Within DFT-r2SCAN, ordered K₀.₅Na₀.₅MgBi (P4mm) is found to have an average κ_L at room temperature of 1.363 W/m-K, a lattice thermal conductivity perpendicular to the c axis at room temperature of 1.817 W/m-K, a lattice thermal conductivity parallel to c (300 K) of 0.456 W/m-K and a direction-averaged lattice contribution to the thermal conductivity at room temperature with every element isotopically pure of 1.390 W/m-K.
Within DFT-r2SCAN, NaLuO₂ (P6₃/mmc) is found to have an average κ_L at room temperature of 8.741 W/m-K, a lattice thermal conductivity perpendicular to the c axis at room temperature of 10.78 W/m-K, a lattice thermal conductivity parallel to c (300 K) of 4.670 W/m-K and a direction-averaged lattice contribution to the thermal conductivity at room temperature with every element isotopically pure of 8.744 W/m-K.
Experimentally, CdS (P63mc) has a thermal conductivity of 20 W/(m K) (283 K, handbook value). zinc blende CdS was studied in DFT-PBEsol, where its average κ_L at room temperature equals 15.65 W/m-K and its direction-averaged lattice contribution to the thermal conductivity at room temperature with every element isotopically pure equals 16.53 W/m-K.
In the lab, Mg2SiO4 (Pnma) shows a thermal conductivity of 3.4 W/(m K) (ceramic, 298 K, sintered, bulk density 2.8 g/cm3). In the lab, Mg2SiO4 (forsterite, Pnma) shows a thermal conductivity of 5.12 W/(m K) (average over directions) and a thermal conductivity of 4.8 W/(m K) (298 K, average of literature measurements, mostly 20-35 C). Mg₂SiO₄ (P-3m1) was studied in PET-OMat-S+D3(BJ) (machine-learned potential), where its average κ_L at room temperature equals 9.624 W/m-K, its lattice thermal conductivity perpendicular to the c axis at room temperature equals 6.851 W/m-K, its lattice thermal conductivity parallel to c (300 K) equals 15.17 W/m-K and its direction-averaged lattice contribution to the thermal conductivity at room temperature with every element isotopically pure equals 9.828 W/m-K.
Within r²SCAN+D3(BJ), TeAsI (P3m1) (remark: doubtful) is found to have an average κ_L at room temperature of 2.886 W/m-K, a lattice thermal conductivity perpendicular to the c axis at room temperature of 3.961 W/m-K, a lattice thermal conductivity parallel to c (300 K) of 0.734 W/m-K and a direction-averaged lattice contribution to the thermal conductivity at room temperature with every element isotopically pure of 2.895 W/m-K.
ordered Sc₀.₁₂₅Al₀.₈₇₅N (P3m1) was studied in PET-OMAD-S (machine-learned potential), where its average κ_L at room temperature equals 105.5 W/m-K, its lattice thermal conductivity perpendicular to the c axis at room temperature equals 136.5 W/m-K, its lattice thermal conductivity parallel to c (300 K) equals 43.48 W/m-K and its direction-averaged lattice contribution to the thermal conductivity at room temperature with every element isotopically pure equals 105.6 W/m-K.
Measurements on SiC (4H, P63mc) find a thermal conductivity of 345 W/(m K) (single crystal, along c, 300 K, semi-insulating). Measurements on SiC (6H, P63mc) find a thermal conductivity of 4.9 W/(cm K), or 490 W/(m K) (in the basal plane, 298 K). Measurements on SiC (α, P63mc) find a thermal conductivity of 490 W/(m K) (300 K). Within PET-MAD-S 1.6 (machine-learned potential), 8H-SiC is found to have an average κ_L at room temperature of 336.4 W/m-K, a lattice thermal conductivity perpendicular to the c axis at room temperature of 374.8 W/m-K, a lattice thermal conductivity parallel to c (300 K) of 259.6 W/m-K and a direction-averaged lattice contribution to the thermal conductivity at room temperature with every element isotopically pure of 371.6 W/m-K.
Within DFT-r2SCAN, LiScS2 (P-3m1) is found to have an average κ_L at room temperature of 4.609 W/m-K, a lattice thermal conductivity perpendicular to the c axis at room temperature of 5.842 W/m-K, a lattice thermal conductivity parallel to c (300 K) of 2.142 W/m-K and a direction-averaged lattice contribution to the thermal conductivity at room temperature with every element isotopically pure of 4.654 W/m-K.
HfGeO₄ (P-42₁m) was studied in DFT-PBEsol (remark: doubtful: two programs disagree under PBEsol), where its average κ_L at room temperature equals 8.728 W/m-K, its lattice thermal conductivity perpendicular to the c axis at room temperature equals 8.192 W/m-K, its lattice thermal conductivity parallel to c (300 K) equals 9.800 W/m-K and its direction-averaged lattice contribution to the thermal conductivity at room temperature with every element isotopically pure equals 8.792 W/m-K.
NaMgSb (P4/nmm) was studied in PET-OMat-S+D3(BJ) (machine-learned potential), where its average κ_L at room temperature equals 2.626 W/m-K, its lattice thermal conductivity perpendicular to the c axis at room temperature equals 3.089 W/m-K, its lattice thermal conductivity parallel to c (300 K) equals 1.700 W/m-K and its direction-averaged lattice contribution to the thermal conductivity at room temperature with every element isotopically pure equals 2.695 W/m-K.
ZrGeO4 (I41/a) was studied in PET-OMat-S (machine-learned potential), where its average κ_L at room temperature equals 9.863 W/m-K, its lattice thermal conductivity perpendicular to the c axis at room temperature equals 11.80 W/m-K, its lattice thermal conductivity parallel to c (300 K) equals 5.987 W/m-K and its direction-averaged lattice contribution to the thermal conductivity at room temperature with every element isotopically pure equals 10.04 W/m-K.
Experiment gives BaTiO3 (P4mm) a thermal conductivity of 4.8 W/(m K) (250 K), a thermal conductivity of 5.5 W/(m K) (in the basal plane, 300 K, steady state) and a thermal conductivity of 2.6 W/(m K) (single crystal, along c, 295 K, frequency-domain thermoreflectance). Within PET-OMAD-S (machine-learned potential), rhombohedral BaTiO₃ is found to have an average κ_L at room temperature of 6.743 W/m-K, a lattice thermal conductivity perpendicular to the c axis at room temperature of 7.020 W/m-K, a lattice thermal conductivity parallel to c (300 K) of 6.188 W/m-K and a direction-averaged lattice contribution to the thermal conductivity at room temperature with every element isotopically pure of 6.768 W/m-K.
zinc blende GeC (F-43m) was studied in DFT-r2SCAN, where its average κ_L at room temperature equals 270.7 W/m-K and its direction-averaged lattice contribution to the thermal conductivity at room temperature with every element isotopically pure equals 1110 W/m-K.
Within PET-OMat-S (machine-learned potential), ReAlSi (I4mm) is found to have an average κ_L at room temperature of 19.95 W/m-K, a lattice thermal conductivity perpendicular to the c axis at room temperature of 20.36 W/m-K, a lattice thermal conductivity parallel to c (300 K) of 19.11 W/m-K and a direction-averaged lattice contribution to the thermal conductivity at room temperature with every element isotopically pure of 20.15 W/m-K.
Cd₂MgS₃ (P6₃mc) was studied in PET-MAD-S 1.6 (machine-learned potential), where its average κ_L at room temperature equals 9.526 W/m-K, its lattice thermal conductivity perpendicular to the c axis at room temperature equals 10.44 W/m-K, its lattice thermal conductivity parallel to c (300 K) equals 7.694 W/m-K and its direction-averaged lattice contribution to the thermal conductivity at room temperature with every element isotopically pure equals 9.873 W/m-K.
BeSe (P-3m1) was studied in PET-MAD-S 1.6+D3(BJ) (machine-learned potential), where its average κ_L at room temperature equals 37.07 W/m-K, its lattice thermal conductivity perpendicular to the c axis at room temperature equals 54.24 W/m-K, its lattice thermal conductivity parallel to c (300 K) equals 2.726 W/m-K and its direction-averaged lattice contribution to the thermal conductivity at room temperature with every element isotopically pure equals 43.54 W/m-K.